DFT results

| crystal | space group | system | theory | remark | result | observed |
|---|---|---|---|---|---|---|
| TiZrBa₂Se₆ | P3̄m1, trigonal | - | PBEsol | - | mass density 5.685 g/cm³; average nearest-neighbor distance 2.759 Å; lattice parameter a 6.999 Å; lattice parameter c 6.111 Å; mean distance between the selenium site and the 2 closest atoms 2.606 Å | - |
| Mo₂Se₃Te | P3m1, trigonal | +1.5% (0001) biaxial strain, out-of-plane dimension fixed | HSE06@PBE | - | computed smallest valence-to-conduction band gap at the same k-point 1.517 eV | Mo2Se3Te (alloy, P63/mmc): optical gap = 1.42 eV (1 layer, photoluminescence peak) |
| CoWTa | P3m1, trigonal | - | r2SCAN | - | average DOS within approximately ±0.2 eV of the Fermi level 0.959 states/eV per atom; mean carrier speed at the Fermi energy 2.921 10⁵ m/s; spin polarization P close to the Fermi level -31.67 %; maximum local spin moment 1.559 μ_B | - |
| Sn₂NF | Pmn2₁, orthorhombic | - | rev-vdW-DF2 | - | lattice parameter a 3.479 Å; b 9.280 Å; lattice parameter c 4.674 Å; mass density 5.951 g/cm³; average nearest-neighbor distance 2.250 Å; minimum first-shell distance around F 2.309 Å | - |
| SnCdO₂ | P2₁/m, monoclinic | - | r2SCAN+D3(BJ) | - | mean distance between the cadmium site and the 4 closest atoms 2.299 Å | - |
| Sn₂Ge₃Si₃ | Pm, monoclinic | - | PET-OMAD-S (machine-learned potential) | - | G_H 31.75 GPa; E_Hill 81.38 GPa; isotropic Poisson ratio (VRH) 0.282; empirical-model Hv 4.794 GPa; polycrystalline longitudinal elastic wave velocity v_l 4.769 km/s; transverse elastic wave velocity in the polycrystal 2.629 km/s | - |
| TaNbRu2Co2 | Imm2 | -1.5% uniaxial strain along [010], other dimensions held | PBEsol | - | average DOS within approximately ±0.2 eV of the Fermi level 1.321 states/eV per atom; strain energy per atom 4.475 meV per atom; uniaxial stress (tension positive) -6.851 GPa | - |
| B4N3P | P3m1 | - | PBE | doubtful: it includes the strain energy of another functional's geometry | heat of formation -0.56 eV/atom | - |